First-principles data

Formula	Symmetry	Case	observed	Functional	Remark	Result
SnBi2Te4	I-4m2, no. 119	uniaxial [001] strain of +1%	-	GFN1-xTB (tight binding)	-	volume 30.6 Å3/atom
rock-salt VO	Fm-3m	-	volume = 8.74 Å³/atom (diffraction)	WC	-	volume 8.8 Å3/atom
In4AlP5	R3m	-3% biaxial strain in the (0001) plane	-	GGA-PBE	-	lattice strain perpendicular to the (0001) planes 1.712 %
NaBiNb2O6	P4mm, no. 99	at the lattice parameters of NaBiZr2O6	-	GGA-PBEsol	-	DOS near E_F (about ±0.2 eV) 0.544 states/eV per atom
Mo2Se3Te	P3m1, no. 156	biaxially strained by +1% in the (0001) plane, cell otherwise fixed	-	PBE+D3(BJ)	doubtful	static dielectric constant κ 16.3
CaFeSn	Imm2, no. 44	-	-	GGA-PBE	-	largest single-site spin moment (m_max) 2.590 μ_B
InCrO3	R3c	+2% biaxial strain in the (11-20) plane	-	PET-OMat-S (machine-learned potential)	-	strain energy E_s 7.542 meV per atom; half-trace of the in-plane stress tensor (compression negative) 5.031 GPa
Pb5S4Se	C2/m, no. 12	+1.5% isotropic strain within the (001) plane	-	r²SCAN	-	volume 27.7 Å3/atom
α-B6O	-	uniaxial [0001] strain of -3%	unstrained B6O (R-3m): volume = 7.34 Å³/atom (diffraction)	MACE-MPA-0 (machine-learned potential)	-	volume 7.1 Å3/atom
RuCu	Pm-3m, no. 221	-	-	GGA-PBE	-	DOS near E_F (about ±0.2 eV) 1.190 states/eV per atom; average Fermi velocity 3.914 10⁵ m/s
NbWSi4	C2/m	-3% biaxial strain in the (001) plane, other dimensions held	-	r²SCAN	-	mean NN distance 2.574 Å; d_min(Si–first shell) 2.568 Å; maximum distance from Si to its first-shell neighbors 2.666 Å
Heusler FeCo2Si	-	-0.5% isotropic strain within the (001) plane	-	MACE-MPA-0 (machine-learned potential)	-	strain energy E_s 0.258 meV per atom; half-trace of the in-plane stress tensor (compression negative) -0.724 GPa
HfGeSi4N8	Pm, no. 6	+2.25% [010] uniaxial strain, lateral dimensions fixed	-	HSE06@PBE	-	theoretical smallest valence-to-conduction band gap at the same k-point 4.251 eV
rhombohedral Al4C3	R-3m, no. 166	+3% isotropic strain within the (11-20) plane	-	GGA-PBEsol	-	lattice strain perpendicular to the (11-20) planes -1.415 %
cotunnite (PbCl2)	Pnma, no. 62	uniaxial [100] strain of -0.8%	PbCl2 (Pnma): a = 7.605 Å (compiled crystal data, on the paper's own axes); unstrained PbCl2 (Pnma): density = 5.85 g/cm³ (293 K)	GGA-PBEsol	-	lattice parameter along the a axis 7.486 Å; b-axis lattice constant 4.503 Å; unit cell dimension c 9.083 Å; D_calc 6.033 g/cm³; mean NN distance 2.851 Å; d_min(Cl–first shell) 2.832 Å
Mo	-	pressure: 6 GPa	Mo (Im-3m) at ambient pressure: volume = 15.57 Å³/atom (diffraction)	spline MEAM (force field)	-	volume 15.5 Å3/atom